Calculated properties

WMoC [P3m1] | GGA-PBEsol | atomic volume 12.3 Å^3/atom
GaAs (gallium(III) arsenide) | GFN1-xTB (tight binding) | atomic volume 24.1 Å^3/atom [observed: volume = 22.59 Å³/atom (diffraction)]
NaCl-type lanthanum monotelluride, -1.5% biaxial strain in the (111) plane | r²SCAN | atomic volume 34.0 Å^3/atom [observed: unstrained LaTe (Fm-3m): volume = 33.22 Å³/atom (diffraction)]
NbRu$_2$Ir [No. 123] | PET-MAD-S 1.6 (machine-learned potential) | atomic volume 14.6 Å^3/atom
CaGeO$_3$ (calcium metagermanate) [No. 167] | PET-OMat-S (machine-learned potential) | atomic volume 14.9 Å^3/atom [observed: CaGeO3 (Pnma): volume = 10.32 Å³/atom (diffraction)]
Li$_2$CN$_2$ (lithium carbodiimide) [No. 139], at 3 GPa | PET-OMat-S (machine-learned potential) | atomic volume 11.2 Å^3/atom [observed: Li2CN2 (I4/mmm) at ambient pressure: volume = 11.78 Å³/atom (diffraction)]
LiPd$_2$Sn [No. 225] | DFT-LDA | atomic volume 14.8 Å^3/atom [observed: volume = 15.36 Å³/atom (diffraction)]
Cr3Si-type Nb$_3$Sb | DFT-LDA | atomic volume 17.8 Å^3/atom [observed: volume = 18.24 Å³/atom (diffraction)]